Computed values

Compound; Space group; Case; Theory; Remark; Result; expt.
CFe2; I4/mcm; -; PBEsol+DMFT; -; "highest long-lived on-site d-electron moment in the paramagnetic (PM) phase 0.966 Bohr magnetons; max. d-shell μ_inst 1.998 Bohr magnetons; quasiparticle mass enhancement 1/Z 2.427"; -
Ir7Zn; Fm-3m; -; DFT-HSE06; -; lowest q = 0 optical phonon frequency ν_opt (minus sign if imaginary) 98.54 cm^-1; -
AgAl2YZn; I4mm; -; MACE-MPA-0 (machine-learned potential); -; "second-order elastic constant C44 49.27 GPa; Poisson's ratio from the Hill-averaged bulk and shear moduli 0.317; aggregate compressional wave velocity V_P 4.961 km s⁻¹; isotropic aggregate V_S 2.567 km s⁻¹; Θ_D (elastic) 317.6 K"; -
AlCTiY2; P4/mmm; -; DFT-r2SCAN; -; ΔE_f -0.52 eV per atom; -
Fe2NiPt3; C2/m; -; SOGGA11; -; ΔE_f -0.28 eV per atom; -
Ag2CdS2Se2Sn; Fmm2; -; PET-OMAD-S (machine-learned potential); -; "Hill shear modulus 14.67 GPa; modulus of elasticity (Hill average) 40.40 GPa; Poisson's ratio from the Hill-averaged bulk and shear moduli 0.377; aggregate compressional wave velocity V_P 3.685 km s⁻¹; isotropic aggregate V_S 1.638 km s⁻¹; Θ_D (elastic) 187.2 K"; -
ordered Sn3Te0.5Se1.5; Amm2; -; MGGAC; -; mean density of states in a window of roughly ±0.2 eV centred on E_F 0.343 states/eV per atom; -
BCu2InSe3Te; P1; -; PET-MAD-S 1.6 (machine-learned potential); -; ΔE_f -0.28 eV per atom; -
FeH6Mg2; Fm-3m; -; DFT-PBEsol; -; B_0 85 GPa; bulk modulus = 75.4 GPa (powder, high-pressure synchrotron X-ray diffraction)
P3SSc4; Cmmm; -; DFT-r2SCAN; -; mean density of states in a window of roughly ±0.2 eV centred on E_F 0.214 states/eV per atom; -
Ag2Na2S4Th; C2/m; -; DFT-r2SCAN; -; mean Na-site bond distance (CN = 11) 3.368 angstrom; -
B1 PbSe; -; -; DFT (LDA); -; V/N 27.0 Å3/atom; volume = 28.67 Å³/atom (298 K, diffraction)
La3Zn2; I4/mmm; -; DFT-PBEsol; -; "second-order elastic constant C33 48.01 GPa; second-order elastic constant C44 28.68 GPa; polarization-averaged intraband plasma energy 3.386 eV; Drude plasma frequency for light polarized in the basal plane 3.799 eV; unscreened plasma frequency along c 2.352 eV; orientation-averaged ρλ product 17.36 10⁻¹⁶ Ω m²"; -
2H delafossite AlCuO2; -; biaxially strained by +2% in the (11-20) plane; PBEsol+DMFT; -; "highest long-lived on-site d-electron moment in the paramagnetic (PM) phase 0.002 Bohr magnetons; max. d-shell μ_inst 0.351 Bohr magnetons"; -
Au3Hg2In3Te8; P-4; in the Ag3Hg2In3Te8 lattice; DFT-r2SCAN; -; calculated electronic band gap 0.00 eV; -
Ca2ClN2; C2/c; -; HISS; -; V/N 16.9 Å3/atom; -
HfPt5; P2/m; -; DFT-r2SCAN; -; "lattice parameter a 3.956 angstrom; b lattice parameter 4.017 angstrom; unit-cell edge length c 6.315 angstrom; density ρ 20.11 g/cm3; ⟨d_NN⟩ 2.777 angstrom; average nearest-neighbor distance around Hf (CN = 12) 2.809 angstrom"; -
CsLi2SbBr6; R-3; -; DFT-r2SCAN; -; V/N 36.6 Å3/atom; -
AuAgIn; F-43m; -; DFT (LDA); -; ΔE_f -0.08 eV per atom; -
MoRhV2; Fm-3m; -; DFT-r2SCAN; -; "mean density of states in a window of roughly ±0.2 eV centred on E_F 1.231 states/eV per atom; polarization-averaged intraband plasma energy 4.894 eV; orientation-averaged ρλ product 7.083 10⁻¹⁶ Ω m²"; -
BaO8Pd4; R-3m; -; DFT (LDA); doubtful: a missing or small moment may come from starting with too little spin, or none; calculated electronic band gap 0.00 eV; -
Au2BaP4; I4/mmm; -; BEEF-vdW; -; mean density of states in a window of roughly ±0.2 eV centred on E_F 0.416 states/eV per atom; -
BiNi6V; P4/mmm; biaxially strained by -1% in the (001) plane; N12; -; V/N 12.1 Å3/atom; -
AuBiTe2; R-3m; on the lattice of InBiTe2; GAM; -; calculated electronic band gap 0.00 eV; -